Computed values

According to r2SCAN, Mg3SbAs [C2/m] has a computed band gap of 0.92 eV.

At the PBE level, ordered Si0.5Ge0.5 [Imm2] shows a V/N of 23.4 Å3/atom.

According to PBEsol, the point defect Ga(Al) in AlSc2 [P63/mmc] (site fraction 1/12) has an energy of substitution of -0.48 eV.

According to PET-OMat-S (machine-learned potential), the CoScSi(010) surface [Pnma] (5.9 Å thick) has a specific surface energy of 1.94 J/m2.

According to SCAN, FeSc2Hf4Sb2 [Amm2] has a V/N of 20.4 Å3/atom.

According to vdW-DF, a 2D sheet of WS2 [P63/mmc] (thickness 1 layer) has an E_form of -0.86 eV atom⁻¹.

According to PBE, the LiAgS(100) surface [Cmcm] (4.5 Å thick) has an E_vac − E_CBM of 3.44 eV.

At the PBE level, the point defect Ga(Si) (site 2 of 2) in NbSiC2 [P3m1] (12.5% Ga-doped) shows a N(E) within ~0.4 eV of E_F of 0.227 states/eV per atom.

According to PBEsol, Ag6AsPS8 [Pm] has an average distance from P to its 4 nearest neighbors of 2.072 angstrom and an average distance from As to its 4 nearest neighbors of 2.213 angstrom.

At the SevenNet-0 (machine-learned potential) level, hexagonal MnSb shows an E_form of -0.03 eV atom⁻¹. When it is measured, the formation enthalpy is -50 kJ/mol (298 K, thermochemical tables).

At the LDA level, the W5Mo(010) surface [Cmmm] (6.7 Å thick) (remark: doubtful: it includes the strain energy of another functional's geometry) shows a specific surface energy of 3.93 J/m2.

According to PBE, a (11-20)-oriented slab of Rh (thickness ≈ 8 Å, Co substituted for the outermost Rh) (remark: doubtful) has a N(E) within ~0.2 eV of E_F of 1.752 states/eV per atom.